formula & symmetry & experiment & method & formation enthalpy [eV/atom] \\
\hline
ThMgAu2 & Fm-3m & - & r²SCAN & -0.70 \\
orthorhombic La$_{3}$NiSi$_{3}$ & Imm2, No. 44 & - & r²SCAN & -0.77 \\
α-GeTe & R3m, No. 160 & formation enthalpy -49.5 kJ/mol (powder, 298 K) & r²SCAN+D4 & -0.04 \\
O'3-NaNiO$_{2}$ & - & - & r²SCAN+U & -1.36 \\
monoclinic AgO & - & formation enthalpy -12 kJ/mol (at 298 K) & r²SCAN & -0.16 \\
rhombohedral Na$_{2}$SiTeO$_{6}$ & R3, No. 146 & - & r²SCAN & -1.97 \\
hexagonal Zn(SH)Br & P6$_{3}$mc, No. 186 & - & r²SCAN+rVV10 & -0.62 \\
monoclinic PbMg$_{8}$Hg$_{7}$O$_{16}$ & C2/m, No. 12 & - & B3LYP & -1.58 \\